DFT results

compound	space group	system	lab value	theory	remark	formation energy from the elements [eV atom⁻¹]
HfTe5 (hafnium pentatelluride)	Cmcm	-	-	r2SCAN+rVV10	-	-0.50
MoN2 (molybdenum dinitride)	P-6m2	-	-	r2SCAN meta-GGA	-	-0.40
9R-barium manganite	R-3m	-	-	r2SCAN+U	-	-2.54
PbxFe1−xS (x = 0.75)	Fm-3m	random solid solution	-	r2SCAN+rVV10	The cell didn't keep the structure that is given, since its atoms lie 0.40 Å (rms) from their sites and it was strained by 4%, so its values are those of a distorted form	-0.54
VxTi1−xO2 (x = 0.9)	Pnma	random solid solution	-	r2SCAN+U	-	-2.49
In0.233Y0.767Te	Fm-3m	random alloy	-	r2SCAN+rVV10	-	-1.34
Y2.5Lu2.5Ge3	P6_3/mcm	random solid solution	-	r2SCAN meta-GGA	-	-0.89
VO2	Pmma	-	VO2 (P21/c): formation enthalpy -715.5 kJ/mol, or -2.472 eV/atom (298 K)	r2SCAN+U	-	-2.46
NixRu1−xAl (x = 0.5)	Pm-3m	random solid solution	-	r2SCAN meta-GGA	-	-0.74
Sc4HfN5	Immm	-	-	r2SCAN meta-GGA	-	-2.19
LiTl2AsS4	Fddd	-	-	r2SCAN+rVV10	-	-0.50
La2Sn1.5Zr0.5O7	Fd-3m	random solid solution	-	r2SCAN meta-GGA	-	-3.06
Ag2GaBS4	I-4	-	-	r2SCAN meta-GGA	-	-0.48
Cd0.95Sn0.05Se	P63mc	random alloy	-	r2SCAN+rVV10	-	-0.69
BiO2 (bismuth dioxide)	C2/c	-	-	r2SCAN meta-GGA	-	-1.10
Nb2PdSe2S4	C2/m	-	-	r2SCAN+rVV10	-	-0.92
Ga2S3 (gallium(III) sulfide)	R-3m	-	Ga2S3 (Cc): formation enthalpy -122.8 kcal/mol (298 K)	r2SCAN+rVV10	-	-0.67
MgSi(P1−xAsx)2 (x = 0.1165)	I-42d	random solid solution	-	r2SCAN meta-GGA	-	-0.51
PdxRh1−xSi (x = 0.25)	Pnma	random solid solution	-	r2SCAN meta-GGA	-	-0.78
CaLa2O4	Pnma	-	-	r2SCAN meta-GGA	-	-3.42
AlPSe3S	P1	-	-	r2SCAN+rVV10	-	-0.52
CaVO3	R-3c	-	-	r2SCAN meta-GGA	-	-3.02
NbxTa1−xFeP (x = 0.5)	Pnma	random solid solution	-	r2SCAN meta-GGA	-	-0.76
Sr2V0.625Sn0.375O4	I4/mmm	random solid solution	-	r2SCAN+U	-	-2.90
CsLiGeSe3	C2/m	-	-	r2SCAN+rVV10	-	-0.87
HfNb2Te6	C2/m	-	-	r2SCAN+rVV10	-	-0.62
MgNi2O4	I4_1/a	-	-	r2SCAN meta-GGA	-	-1.62
FexMn1−xPt (x = 0.5)	P4/mmm	random solid solution	-	r2SCAN meta-GGA	One of its two starts of the spins gave no result, and may have been far lower, so its energies are only upper limits	-0.46
MgP2O6	C2/c	-	-	r2SCAN meta-GGA	-	-2.60
Zr2NiP0.5As1.5	P6_3/mmc	random solid solution	-	r2SCAN meta-GGA	-	-1.21
Fe3Se4	C2/m	-	formation enthalpy -235 kJ/mol (give or take 0.044, at 298 K)	r2SCAN meta-GGA	-	-0.33
Cr2Se2IBr	Pmm2	-	-	r2SCAN+rVV10	-	-0.84